Simulation summary

We ran r²SCAN on Ge2Te3 [R-3m] and found that its density of states within about 0.2 eV of the Fermi level is 0.529 states/eV per atom. When Ru2CuAl [P4/mmm] is calculated with AM05, the density of states within about 0.2 eV of the Fermi level is 0.815 states/eV per atom. We ran PBEsol on Ta2MoWC3 [R3m] and found that its density of states within about 0.2 eV of the Fermi level is 0.462 states/eV per atom, its shear modulus (Hill average) is 152.0 GPa, its Young's modulus (Hill average) is 392.5 GPa, its elastic constant C11 is 532.9 GPa, its elastic constant C12 is 162.1 GPa and its elastic constant C13 is 229.9 GPa. When ScMoSnN [P-3m1] is calculated with r2SCAN-L, the density of states within about 0.2 eV of the Fermi level is 0.573 states/eV per atom. We ran HSE06 on TaRh2 [Cmcm] and found that its density of states within about 0.2 eV of the Fermi level is 0.461 states/eV per atom. We ran PBEsol on AgAlTe2 [Pmn21] (+1.6% biaxial strain in the (100) plane) and found that its density of states within about 0.2 eV of the Fermi level is 0.026 states/eV per atom, its energy relative to the unstrained cell is 3.327 meV/atom and its mean in-plane stress, positive in tension is 1.114 GPa. When TiMo4AlC2 [P-6m2] (on the lattice of TiNb4AlC2) is calculated with optB86b-vdW, the density of states within about 0.2 eV of the Fermi level is 0.755 states/eV per atom. We ran PBEsol on TiNiCuAl [F-43m] (at 4 GPa) and found that its density of states within about 0.2 eV of the Fermi level is 0.498 states/eV per atom and its mean Fermi velocity is 3.181 10⁵ m/s. When cubic ZrN (+1.5% biaxial strain in the (111) plane) is calculated with TM, the density of states within about 0.2 eV of the Fermi level is 0.336 states/eV per atom, the mean Fermi velocity is 9.886 10⁵ m/s, the Drude plasma energy (mean over directions) is 8.586 eV, the Drude plasma energy (in the basal plane) is 8.575 eV, the Drude plasma energy (along c) is 8.608 eV and the resistivity times mean free path, ρλ (mean over directions) is 6.823 10⁻¹⁶ Ω m². Experimentally, ZrN (Fm-3m) has a plasma energy of 8.08 eV (film, Drude-Lorentz fit to a published dielectric function). We ran r²SCAN on Pd2NiSn [Fm-3m] and found that its density of states within about 0.2 eV of the Fermi level is 0.562 states/eV per atom and its mean Fermi velocity is 6.186 10⁵ m/s. When TaNb2Ru [F-43m] is calculated with rMS-RPBEl, the density of states within about 0.2 eV of the Fermi level is 0.604 states/eV per atom and the mean Fermi velocity is 5.022 10⁵ m/s. We ran AM05 on AgNiSb2 [P-3m1] and found that its density of states within about 0.2 eV of the Fermi level is 0.353 states/eV per atom and its mean Fermi velocity is 7.589 10⁵ m/s. When Mg5PdAl [P4/mmm] (on the lattice of Mg5PdIn) is calculated with PBEsol, the density of states within about 0.2 eV of the Fermi level is 0.346 states/eV per atom. When GdFe2 [Fd-3m] is calculated with LDA (remark: not the ground state), the density of states within about 0.2 eV of the Fermi level is 1.162 states/eV per atom, the spin polarisation near the Fermi level is -19.87 % and the largest spin moment on one atom is 6.769 μB. When Ta3NbW2 [P4/mmm] is calculated with HISS, the density of states within about 0.2 eV of the Fermi level is 0.746 states/eV per atom. We ran BLYP on CoNiAg4 [P4/mmm] and found that its density of states within about 0.2 eV of the Fermi level is 0.837 states/eV per atom, its spin polarisation near the Fermi level is -43.31 % and its largest spin moment on one atom is 1.719 μB. When PtAl3 [Cmcm] is calculated with r2SCAN+rVV10, the density of states within about 0.2 eV of the Fermi level is 0.249 states/eV per atom. When CaAuCuSi2 [I-4m2] is calculated with SOGGA11, the density of states within about 0.2 eV of the Fermi level is 0.309 states/eV per atom. When Y2PtAu [Amm2] (on the lattice of Y2PtCu) is calculated with PBEsol, the density of states within about 0.2 eV of the Fermi level is 0.585 states/eV per atom, the mean Fermi velocity is 4.604 10⁵ m/s, the Drude plasma energy (mean over directions) is 4.312 eV and the resistivity times mean free path, ρλ (mean over directions) is 15.15 10⁻¹⁶ Ω m². When MoPt3 [I4/mmm] is calculated with r²SCAN, the density of states within about 0.2 eV of the Fermi level is 0.722 states/eV per atom, the mean Fermi velocity is 4.535 10⁵ m/s, the Drude plasma energy (mean over directions) is 5.382 eV, the Drude plasma energy (in the basal plane) is 5.966 eV, the Drude plasma energy (along c) is 3.967 eV and the resistivity times mean free path, ρλ (mean over directions) is 8.982 10⁻¹⁶ Ω m². We ran PBEsol on RuNiAl2 [Fm-3m] and found that its density of states within about 0.2 eV of the Fermi level is 0.401 states/eV per atom, its mean Fermi velocity is 4.461 10⁵ m/s, its Drude plasma energy (mean over directions) is 4.895 eV and its resistivity times mean free path, ρλ (mean over directions) is 12.86 10⁻¹⁶ Ω m². When Ti2MoC [C2/m] (on the lattice of Ti2NbC) is calculated with revTPSS, the density of states within about 0.2 eV of the Fermi level is 1.002 states/eV per atom and the mean Fermi velocity is 2.754 10⁵ m/s. We ran r²SCAN on SrLaPt2As2 [P-3m1] and found that its density of states within about 0.2 eV of the Fermi level is 0.235 states/eV per atom, its Drude plasma energy (mean over directions) is 3.645 eV, its Drude plasma energy (in the basal plane) is 4.447 eV, its Drude plasma energy (along c) is 0.545 eV, its resistivity times mean free path, ρλ (mean over directions) is 28.39 10⁻¹⁶ Ω m² and its resistivity times mean free path, ρλ (in the basal plane) is 19.06 10⁻¹⁶ Ω m². When γ′-Pt3Al is calculated with MS2, the density of states within about 0.2 eV of the Fermi level is 0.649 states/eV per atom and the mean Fermi velocity is 3.792 10⁵ m/s. We ran rev-vdW-DF2 on CaMgAl [P-62m] (remark: doubtful) and found that its density of states within about 0.2 eV of the Fermi level is 0.532 states/eV per atom. We ran MS1 on RuPtO4 [Cmmm] (-2.4% biaxial strain in the (001) plane) and found that its density of states within about 0.2 eV of the Fermi level is 0.574 states/eV per atom, its energy relative to the unstrained cell is 18.43 meV/atom and its mean in-plane stress, positive in tension is -11.14 GPa. When delta-WN [P-6m2] (+2.25% shear strain between [0001] and [1-100]) is calculated with HSE06, the density of states within about 0.2 eV of the Fermi level is 0.428 states/eV per atom, the mean Fermi velocity is 8.348 10⁵ m/s, the energy relative to the unstrained cell is 1.900 meV/atom and the shear stress is 2.985 GPa. When Nb2VMn3 [P4/mmm] (+3% biaxial strain in the (110) plane) is calculated with r2SCAN+rVV10, the density of states within about 0.2 eV of the Fermi level is 0.302 states/eV per atom, the energy relative to the unstrained cell is 27.03 meV/atom and the mean in-plane stress, positive in tension is 10.14 GPa. We ran WC on MoCrB2 [Amm2] and found that its density of states within about 0.2 eV of the Fermi level is 0.591 states/eV per atom and its mean Fermi velocity is 4.042 10⁵ m/s. When IrB [P4/nmm] is calculated with TM, the density of states within about 0.2 eV of the Fermi level is 0.323 states/eV per atom and the mean Fermi velocity is 5.252 10⁵ m/s. When MgScCu2 [P6_3/mmc] is calculated with SG4, the density of states within about 0.2 eV of the Fermi level is 0.752 states/eV per atom. We ran r2SCAN+SOC on CdPt5P [P4/mmm] (on the lattice of MgPt5P) and found that its density of states within about 0.2 eV of the Fermi level is 0.432 states/eV per atom.